Calculated properties

Ba3PdO4 (space group I4/mmm); HSE06; calculated Eg: 3.61 eV
AgCuLa2Pt4Zn4 (space group P2/m); vdW-DF3-opt1; calculated Eg: 0.00 eV
FrNiH (space group Cmcm); PBEsol+SOC; calculated Eg: 0.00 eV
Bi2La3Sb (space group Immm); HSE06; calculated Eg: 0.00 eV
MgTe (space group P4/nmm); DD-r2SCANH; calculated Eg: 3.12 eV [observed: MgTe (phase not stated): band gap 3.6 eV]
Zr2AuZn (space group P4/mmm); vdW-DF3-opt2; calculated Eg: 0.00 eV
AsGa3P2 (space group C222); HSE06; calculated Eg: 2.03 eV
N (space group C2/c), at p = 8 GPa; HISS; calculated Eg: 9.58 eV [observed: N2 (Pa-3): optical gap 8.5 eV (film, 6 K, VUV absorption)]
F8MgY2 (space group C2/m); HSE06; calculated Eg: 9.57 eV
Br5ClPtTl2 (space group I4mm); r2SCAN; calculated Eg: 1.36 eV
AuNi7 (space group Fm-3m); HSE06; calculated Eg: 0.00 eV
B4Ta (space group P63/mmc); r2SCAN; calculated Eg: 0.00 eV
AgCdAsS4 (space group I-4), on the lattice of AgZnAsS4; HSE06; calculated Eg: 2.64 eV
Cd2HgSTe2 (space group Imm2); HSE06; calculated Eg: 0.89 eV
MgS2SeZn2 (space group P3m1), lattice parameters set to CdZn2S2Se values; HSEsol; calculated Eg: 2.53 eV
scheelite CaO4W; MS2; calculated Eg: 4.51 eV
CoMnNiPt (space group Pmmm), under biaxial strain of +1.5% in the (001) plane, other dimensions fixed; LDA; calculated Eg: 0.00 eV
tetragonal O2Zr; DD-r2SCANH; calculated Eg: 6.22 eV [observed: band gap 5.8 eV (tetragonal)]
BiBrMgSe2 (space group C2/m); HSE06; calculated Eg: 2.49 eV
CaFe2Si2 (space group I4/mmm), -2% uniaxial strain along [100]; PBEsol+DMFT; calculated Eg: 0.00 eV
AgBrCl3Ga (space group P1), +2% uniaxial strain parallel to [100]; r2SCAN; calculated Eg: 3.61 eV
ordered ZnTe0.25Se0.75 (space group P-43m); HSE06; calculated Eg: 2.09 eV
YIn2GaN4 (space group Pm); LDA; calculated Eg: 0.65 eV
AgAuLa2 (space group R-3m); AM05; calculated Eg: 0.00 eV